compound; space group; system; theory; remark; result; experimental value
HfIn₂ (001) surface; I4₁/amd, tetragonal; film 13.4 angstroms in thickness; SevenNet-l3i5 (machine-learned potential); -; surface energy σ 1.08 J m⁻²; -
Y₂Sc₃GaN₆ (100) surface; C2/m, monoclinic; film 20.6 angstroms in thickness; HISS; -; VBM depth below vacuum 3.78 eV; -
Sr₂Ag₄In₃Al; P4̄m2, tetragonal; neutral Ag interstitial, 30-atom supercell, referenced to the pure elements; SOGGA11; doubtful: it includes the strain energy of another functional's geometry; energy of formation 1.73 eV; -
SrPdCuAsSb (100) surface; P4/nmm, tetragonal; film 9.0 angstroms in thickness; r²SCAN; -; "nearest-neighbor distance averaged over all atoms 2.684 Å; film thickness (nucleus to nucleus) 7.268 Å; minimum distance between any two atoms 2.472 Å"; -
In₂Ga₃AlSb₆; P4̄m2, tetragonal; substitutional Ge impurity at the Sb site (site 1 of 3), 1 out of 12; r2SCAN+SOC; -; substitutional energy 0.89 eV; -
Mg₆IrBi₂; P31m, trigonal; substitutional Ag impurity at the Ir site, 1 out of 6; r²SCAN; doubtful; substitutional energy 0.73 eV; -
Ru₄IrCo₉; P3m1, trigonal; -; MACE-MPA-0 (machine-learned potential); -; "elastic stiffness constant C44 93.97 GPa; ν (Hill average) 0.283"; -
MoCu3Se4; P-43m; neutral Se-on-Mo antisite, 32-atom cell; r²SCAN; -; "average outward relaxation of the first-neighbor shell around the defect 0.320 Å; largest displacement of a host atom 0.320 Å"; -
TaRhAl2; P4/mmm; -; r²SCAN; -; "cell length a 2.924 Å; lattice parameter c 6.938 Å"; -
GaAl₆N₃P₄; R3m, rhombohedral; neutral missing Al atom (site 1 of 6), 42 atoms per supercell; HSE06; -; calculated occupied-unoccupied gap 0.000 eV; -
Cu₂PdGeSe₄; I4̄2m, tetragonal; substitutional As impurity at the Se site, 1 out of 16; GGA-PBEsol; -; DOS within ~0.4 eV of E_F 0.520 states/eV per atom; -
Ta₂O₅; Pmmn, orthorhombic; substitutional vanadium impurity at the Ta site, dopant: V, 25%; HISS+SOC; -; "calculated max. energy gap near E_F 3.833 eV; calculated occupied-unoccupied gap 3.833 eV"; undoped Ta2O5 (Amm2): band gap = 4.0 eV (powder, diffuse reflectance)
TiWNi₂Si₂; P2₁/m, monoclinic; -; GGA-PBEsol; -; incompressibility 224 GPa; -
VIr3; Pm-3m; Sn substituting for V, 1 in 8; r²SCAN; -; DOS within ~0.4 eV of E_F 0.558 states/eV per atom; -
Al₅As₄Sb; Cm, monoclinic; neutral missing Al atom (site 5 of 5), 50 atoms per supercell; GGA-PBEsol; doubtful; "net magnetic moment of the simulation cell (spin only) 0.198 Bohr magnetons; maximum spin magnetic moment on a single atom 0.026 Bohr magnetons"; -
CaRu6P4; P-6m2; S substituting for P (9-fold site), 1 in 12; GGA-PBEsol; -; DOS within ~0.4 eV of E_F 0.544 states/eV per atom; -